Computed values

[TPSS] SnSiO4 (space group Pc), +1% biaxial strain in the (001) plane: effective mass of electrons = 0.63 m_e
[PBEsol] In1 N3 Y2 (space group P3̄m1), external pressure of 10 GPa: dilatation ΔV/V = -5.055 %
[LDA] N1 V1 (space group P6₃/mmc), ε_biax = -0.5% in the (0001) plane: average DOS within approximately ±0.2 eV of the Fermi level = 0.376 states/eV per atom, average electron speed at the Fermi level = 2.807 10⁵ m/s
[PBEsol] Ruddlesden-Popper Sr2SnO4 (space group I4/mmm), +1.6% biaxial strain in the (110) plane: volume = 15.1 Å^3/atom
[PBE] Fe2Co2Au3 (space group I4mm): E_form = 0.12 eV atom⁻¹
[r²SCAN] Ba1 Fe4 O8 Pb1 (space group Imm2): largest atomic spin magnetic moment = 3.840 Bohr magnetons
[PBEsol] Cd1 Hg1 S1 Te1 (space group P3m1): E_form = -0.32 eV atom⁻¹
[PBEsol] Cd1 Mo1 O6 Te1, isolated sheet, uniaxial strain of +1.5% in the sheet plane, transverse to the shortest primitive vector: energy difference ΔE with respect to the unstrained lattice = 0.178 meV/atom, uniaxial stress as force per unit width (positive for tension) = 0.518 N/m
[PBE] GeSb2Te4, sheet, +2% uniaxial strain along a shortest lattice vector: valence band maximum below the vacuum level = 4.96 eV
[r²SCAN] Cr1 O4 Ti1 (space group Pmn2₁), [010]–[001] shear strain: +2.25%: average DOS within approximately ±0.4 eV of the Fermi level = 0.158 states/eV per atom, spin polarization around the Fermi energy = 100 %, largest atomic spin magnetic moment = 1.758 Bohr magnetons
[PBE] cubic Na₂S: volume = 23.5 Å^3/atom; vs experiment: volume 23.39 Å³/atom (diffraction)
[r²SCAN+rVV10] Au1 C2 N2 Na1 (space group R3̄), external pressure of 7.5 GPa (remark: doubtful): orientationally averaged effective hole mass (harmonic average) = 0.105 m_e